Ti3Si4C7 in R3m, under biaxial strain of -1% in the (10-10) plane; PBEsol (remark: doubtful); mean electronic relative permittivity: 12.83; long-wavelength refractive index (mean over directions): 3.582
AgZr4InC2 in P-6m2; OFR2; volume: 17.6 Å³ per atom
YAg2Zn2 in I4/mmm, under biaxial strain of +2.4% in the (110) plane; HSE06; volume: 20.3 Å³ per atom
Ca2Ni2Ga in C2/m; r2SCAN; theoretical band gap: 0.00 eV
NaLiNb2S4 in P-3m1; LDA; formation energy: -1.46 eV per atom
LaAgGa2Al in I-4m2; HSE06; formation energy: -0.59 eV per atom
BeCdSi2As4 in I-4, uniaxially strained by -2.25% along [001]; HSE06; lattice constant a: 5.632 Å; lattice constant c: 10.68 Å; density: 4.679 g/cm³; mean distance to the nearest neighbour: 2.352 Å; shortest distance from Si to its first shell of neighbours: 2.347 Å; longest distance from Si to its first shell of neighbours: 2.380 Å
CsRbLi2Te2 in P4mm; PBEsol; elastic Debye temperature: 162.0 K
Sn2Si3C4Ge in R3m; LDA; formation energy: 0.50 eV per atom
BaB2GeO6 in R-3; PBEsol; bulk modulus: 119 GPa
Y2PtTe in R3m; LDA; formation energy: -1.29 eV per atom
RbNaBr2 in P4/nmm; BEEF-vdW; hole mass (harmonic mean over directions): 1.375 m_e; highest zone-centre vibration of the computed cell: 265.8 cm⁻¹
Al5P4Sb in R3m; PET-OMat-S (machine-learned potential); elastic constant C44: 36.96 GPa; Poisson's ratio (Hill average): 0.265; Vickers hardness (empirical estimate): 6.068 GPa; longitudinal speed of sound in a polycrystal: 6.683 km/s; transverse speed of sound in a polycrystal: 3.779 km/s; elastic Debye temperature: 443.5 K
Mg2Cd2ZnSe5 in Imm2; r2SCAN; theoretical band gap: 1.91 eV
MnFeNiGa in F-43m; HSE06 (remark: doubtful: the run may have ended in a false, metastable or unconverged electronic or spin state); magnetic moment: 1.86 μB per atom; vs measured: saturation moment per atom 0.8625 μB (5 K, SQUID magnetometry)
Mg3Hf3NiPd5 in Cmm2, pressurized to 16 GPa; PBEsol; volume: 14.8 Å³ per atom
PdCu4 in I4/m, uniaxially strained by +1.5% along [001]; HSE12s; density of states within about 0.2 eV of the Fermi level: 0.235 states/eV per atom; energy relative to the unstrained cell: 0.536 meV/atom; uniaxial stress, positive in tension: 0.936 GPa
Pb3CdSTe3 in Amm2; PET-OMAD-S (machine-learned potential); lowest optical phonon at the zone centre (negative if imaginary): 24.68 cm⁻¹; mean lattice thermal conductivity at 300 K: 1.005 W/(m K); mean lattice thermal conductivity at 300 K with a single isotope of each element: 1.009 W/(m K)
RuIrNiAl3 in P3m1; PBEsol (remark: without LO-TO splitting); highest zone-center phonon: 352 cm⁻¹
CuAu-type copper indium sulfide, under biaxial strain of +1% in the (100) plane; TPSSh; volume: 21.8 Å³ per atom; vs measured: unstrained CuInS2 (I-42d): volume 21.20 Å³/atom (diffraction)
Sr2YNbO6 (strontium yttrium niobate) in C2/m; HSE06; theoretical band gap: 4.86 eV; vs measured: Sr2YNbO6 (P21/c): band gap 3.9 eV (powder, diffuse reflectance)
Fe5Sn in P-3m1; PBEsol+DMFT; largest lasting moment of a d shell in the paramagnet: 2.365 μB; largest instantaneous moment of a d shell: 2.638 μB
CrIr3 in Pm-3m; WC; density of states within about 0.4 eV of the Fermi level: 0.772 states/eV per atom; spin polarisation near the Fermi level: 37.09 %; largest spin moment on one atom: 1.629 μB
In3Ga3P4Sb2 in P3m1, same cell size and shape as In3Ga3As4Sb2; PBEsol (remark: without LO-TO splitting); highest zone-center phonon: 327 cm⁻¹
Sc2MgZn in P4/mmm; PET-MAD-S 1.6 (machine-learned potential); lowest optical phonon at the zone centre (negative if imaginary): 138.0 cm⁻¹
FeSi-type manganese monosilicide; PBEsol; density of states within about 0.2 eV of the Fermi level: 0.681 states/eV per atom; spin polarisation near the Fermi level: -36.33 %; largest spin moment on one atom: 0.947 μB; vs measured: ordered moment 0.4 μB (B20, for Mn, approximate, low-temperature helical phase)
Na2AcLaSe4 in P2/m, on the lattice of Na2AcYSe4; PBEsol; theoretical band gap: 1.98 eV
InZrCu4 in F-43m; WC; formation energy: -0.16 eV per atom
Sb2B3P4As in R3m; PET-MAD-S 1.6 (machine-learned potential) (remark: without LO-TO splitting); highest zone-center phonon: 711 cm⁻¹
Ba3PtO4 in I4/mmm; SOGGA11; formation energy: -1.60 eV per atom
ScZrRu2 in I4/mmm; r2SCAN; volume: 16.8 Å³ per atom
TaNbW2 in P2/m; r2SCAN; lattice constant a: 2.804 Å; lattice constant b: 4.549 Å; lattice constant c: 5.335 Å; density: 15.89 g/cm³; mean distance to the nearest neighbour: 2.784 Å; β of the conventional cell: 99.88 °